trilithium hexafluoroaluminate (Pna21); r2SCAN; 3p orbital population per Al atom (occupied states): 0.5; occupied Al 3p band center relative to the valence band maximum: -2.93 eV; 2p orbital population per F atom (occupied states): 5.8; occupied F 2p band center relative to the valence band maximum: -1.55 eV
Ti-Zn-In compound Ti5Zn6In (Immm); r2SCAN; mean Bader basin volume V_Bader of Ti: 12.3 Å³; mean Bader basin volume V_Bader of Zn: 18.0 Å³; mean Bader basin volume V_Bader of In: 20.3 Å³
Y2Rh5AgB2 (yttrium rhodium silver boride) (P4/mbm); r2SCAN; Y 4d partial density of states at the Fermi level per eV per Y atom: 0.30; Rh 4d partial density of states at the Fermi level per eV per Rh atom: 0.48; Ag 4d partial density of states at the Fermi level per eV per Ag atom: 0.11; B 2p partial density of states at the Fermi level per eV per B atom: 0.25
2H-barium manganite (P63/mmc); r2SCAN+U; V/N: 13.7 Å³/atom; vs experiment: volume 13.54 Å³/atom (diffraction)
NiRhP (nickel rhodium phosphide) (P-62m); r2SCAN; real permittivity ε′ at 633 nm: 1.8; imaginary part of the relative permittivity at 633 nm: 24
AgGeTe3 (Cc); r2SCAN+rVV10; 4d orbital population per Ag atom (occupied states): 9.9; occupied Ag 4d band center relative to the valence band maximum: -3.84 eV; 4s orbital population per Ge atom (occupied states): 1.4; occupied Ge 4s band center relative to the valence band maximum: -9.34 eV; 4p orbital population per Ge atom (occupied states): 2.5; 5s orbital population per Te atom (occupied states): 1.8
Hf-Zr-Ga compound Hf5Zr5Ga6 (Amm2); r2SCAN; Hf 5d partial density of states at the Fermi level per eV per Hf atom: 0.99; Zr 4d partial density of states at the Fermi level per eV per Zr atom: 1.03; Ga 4s partial density of states at the Fermi level per eV per Ga atom: 0.006; Ga 4p partial density of states at the Fermi level per eV per Ga atom: 0.13
LaYNi2Si2 (P-3m1); r2SCAN; R(450 nm): 41 %; R(550 nm): 48 %; R(633 nm): 59 %; R(650 nm): 61 %
Ca3C3Se (P3m1); r2SCAN; E_form: -0.73 eV atom⁻¹
AuSiTe (C2/m); r2SCAN+rVV10; Au 5d partial density of states at the Fermi level per eV per Au atom: 0.10; Si 3p partial density of states at the Fermi level per eV per Si atom: 0.28; Te 5s partial density of states at the Fermi level per eV per Te atom: 0.015; Te 5p partial density of states at the Fermi level per eV per Te atom: 0.29
Sr2AuAl6Si4 (R-3m); r2SCAN; volume-normalized absorption cross section of a small nanosphere in water (400–700 nm): 7.7 μm²/μm³; volume-normalized absorption cross section of a small nanosphere in water (700–1350 nm): 4.0 μm²/μm³
IrLaGeSi (Cmcm); r2SCAN; shortest Ir–Ge bond length: 2.44 Å; shortest Ir–Si bond length: 2.44 Å; shortest La–Si bond length: 3.24 Å
Sc5As2 (scandium arsenide) (C2/c); r2SCAN; slope of ln(magnetic moment) vs. ln(volume): -6.73; K: 64.3 GPa
Y3CmS6 (P21/m); r2SCAN; electron band mass: 0.81 m0
C13H19ClO4 (P21); r2SCAN+rVV10; average QTAIM charge of C: 0.30 e; average QTAIM charge of H: 0.04 e; average QTAIM charge of O: -1.11 e; average QTAIM charge of Cl: -0.31 e
Cs-K-Ca-Bi compound CsKCa2Bi2 (P4mm); r2SCAN+rVV10; E_form: -0.89 eV atom⁻¹